compound; space group; case; method; remark; result; experimental value
orthorhombic WGeSi; No. 65; (010) face, slab thickness = 12.1 Å; PBE; -; "mean nearest-neighbour (NN) spacing 2.604 Å; film thickness (nucleus to nucleus) 11.38 Å; shortest interatomic distance 2.434 Å"; -
hexagonal TaPbS2; No. 194; (11-20) face, slab thickness = 5.1 Å; PBE; doubtful; average DOS within approximately ±0.2 eV of the Fermi level 0.453 states/eV per atom; -
orthorhombic PdAuSn8; No. 21; -; r2SCAN; -; heat of formation -0.1 eV atom⁻¹; -
ScAlO3; R32; Ga substituting for Al, 1 in 8; r2SCAN; -; substitutional energy 3.0 eV; -
trigonal Hg3Zn3TeS2Se3; No. 157; -; PBE; -; V/N 27 Å3/atom; -
tetragonal YNi2Si2; No. 139; (100) face, slab thickness = 6.0 Å; LDA; -; average DOS within approximately ±0.2 eV of the Fermi level 0.624 states/eV per atom; -
LaPd2In; P63/mmc; (10-10) surface, 8.0 Å film; r2SCAN; -; average DOS within approximately ±0.2 eV of the Fermi level 0.607 states/eV per atom; -
TiNbGe2Si2; C2; -; PBE; -; average DOS within approximately ±0.2 eV of the Fermi level 0.295 states/eV per atom; -
monoclinic MoReS4; No. 6; -; r2SCAN+SOC; -; average DOS within approximately ±0.2 eV of the Fermi level 0.445 states/eV per atom; -
orthorhombic Pb3Se2Te; No. 71; (001) face, slab thickness = 19.8 Å; r2SCAN; -; "mean nearest-neighbour (NN) spacing 3.007 Å; film thickness (nucleus to nucleus) 17.73 Å; shortest interatomic distance 2.916 Å"; -
antifluorite magnesium stannide; -; neutral tin vacancy, in the magnesium-rich limit, using a cell of 24 atoms; PBEsol; -; ΔEf 1.5 eV; -
layered LiMoO2; R-3m; (11-20) surface, 5.5 Å film; PBEsol; -; surface energy γ 1.5 J m-2; -
orthorhombic TaNbMo2P4; No. 38; tungsten-on-molybdenum substitution (site 1 of 2), on 1 of 6 sublattice sites; PBE; doubtful: it relaxed to a cell whose proportions differ from the given one's by over 8%; substitutional energy 0.4 eV; -
orthorhombic FePt2Ni; No. 47; (110) face, slab thickness = 8.6 Å; optB88-vdW; -; magnetic moment per atom 1.1 Bohr magnetons per atom; -
trigonal SrMg2FeH8; No. 164; (10-10) face, slab thickness = 3.9 Å; MS2; doubtful; calculated electronic band gap 2.6 eV; -
WSiC2; P63mc; -; PBEsol; -; "a-axis length 3.088 Å; unit-cell parameter c 11.19 Å"; -
bixbyite indium oxide; -; neutral indium vacancy (site 2 of 2), calculated in a cell of 40 atoms; r2SCAN; -; "net μ_spin per cell 3 Bohr magnetons; max. atomic spin moment ms 0.309 Bohr magnetons"; -
defect chalcopyrite cadmium thiogallate; No. 82; silicon-on-gallium substitution (site 2 of 2), with 25% silicon; PBEsol; -; "a-axis length 5.706 Å; unit-cell parameter c 9.708 Å; average distance from the impurity site to the 4 nearest atoms 2.176 Å; volumetric strain based on volume per atom 0.746 %"; -
monoclinic LiMg2Sn; No. 8; (010) face, slab thickness = 10.0 Å; PBEsol; -; average DOS within approximately ±0.2 eV of the Fermi level 0.346 states/eV per atom; -
rhombohedral InGaC3N6; No. 161; -; r2SCAN; -; reciprocal of the direction-averaged inverse hole effective mass 1.926 m_e; -
triclinic MgCd2ZnTeS3; No. 1; -; GLLB-SC; -; reciprocal of the direction-averaged inverse hole effective mass 0.456 m_e; -
Ge; P63/mmc; (10-10) surface, 10.3 Å film; vdW-DF2; doubtful: it includes the strain energy of another functional's geometry; surface energy γ 0.0 J m-2; Ge (Fd-3m): surface energy 1.06 J/m² ({111} implied)
trigonal In2SeS; No. 156; -; GLLB-SC; -; effective mass of electrons 0.14 m_e; -
double perovskite cesium silver antimony chloride; No. 225; -; PBE+D3; -; V/N 31 Å3/atom; volume 30.32 Å³/atom (213 K, diffraction)
InGa3PSb3; Pm; -; PBEsol; -; "average DOS within approximately ±0.4 eV of the Fermi level 0.080 states/eV per atom; ΔE_mix vs. Amm2 Ga4PSb3 and Amm2 In4PSb3 16.61 meV per atom"; -
orthorhombic Fe2Ni; No. 71; -; PBEsol; -; "average DOS within approximately ±0.4 eV of the Fermi level 0.996 states/eV per atom; spin polarisation near the Fermi level -39.76 %; max. atomic spin moment ms 2.571 Bohr magnetons"; -
cubic La2MnGa6; No. 225; -; PBEsol; -; bulk modulus B0 83 GPa; -
BiAsSb6Se12; Pm; -; PBE+D3(BJ); -; V/N 26 Å3/atom; -
wurtzite ZnSe; P63mc; (11-20) surface, 4.0 Å film; PBEsol; -; surface energy γ 0.3 J m-2; ZnSe (F-43m): surface energy 0.6 J/m² ((110) face, fracture energy, fracture experiments)
trigonal In3Al2GaP3As3; No. 157; -; PET-OMat-S (machine-learned potential); -; "VRH shear modulus G 32.31 GPa; Young's modulus (Voigt–Reuss–Hill average) 82.24 GPa; maximum zone-centre vibrational frequency of the computational cell 357.4 cm⁻¹; ΔE_mix vs. P3m1 InGaPAs and P3m1 InAlPAs 0.507 meV per atom; Voigt-Reuss-Hill Poisson ratio ν_VRH 0.273; empirically estimated Vickers hardness 4.878 GPa"; -
rhombohedral tungsten disulfide; -; nanosheet, 1-layer slab; rev-vdW-DF2; -; cleavage energy 0.4 J m-2; -
SiO2; P6222; -; PBEsol; -; V/N 14 Å3/atom; volume 13.23 Å³/atom (diffraction)